Calculated properties

We ran PET-MAD-S 1.6 (machine-learned potential) on cinnabar CdTe (+2.4% biaxial strain in (101̄0), no Poisson relaxation) and found that its lowest optical phonon frequency at Γ (imaginary shown as negative) is 31.21 cm⁻¹.
We ran r2SCAN meta-GGA on ordered In₀.₂₅Ga₀.₇₅P (P3m1, #156) (remark: doubtful) and found that its low-frequency dielectric constant is 12.
We ran RPA@r²SCAN on AlPt₂La (R3̄m, #166) and found that its E_form is -1.1 eV per atom.
We ran r2SCAN meta-GGA on InCdYO₄ (R3m, #160) and found that its E_form is -2.2 eV per atom.
We ran MACE-MPA-0 (machine-learned potential) on CuPtIr (P4/nmm, #129) and found that its lowest optical phonon frequency at Γ (imaginary shown as negative) is 67.93 cm⁻¹.
As measured, LaOF (R-3m) has a volume of 15.96 Å³/atom (diffraction). We ran OFR2 on LaOF (F-43m) and found that its volume is 15 Å3/atom.
We ran revTPSS on PdRu (P4/nmm, #129) and found that its volume is 14 Å3/atom.
We ran PET-MAD-S 1.6 (machine-learned potential) on SrMgNI (P-3m1) and found that its elastic stiffness coefficient c44 is 22.16 GPa, its Poisson's ratio (Voigt–Reuss–Hill average) is 0.289, its polycrystalline longitudinal sound velocity is 4.354 km/s, its v_t (polycrystal) is 2.373 km/s and its Debye temperature from elastic constants is 281.2 K.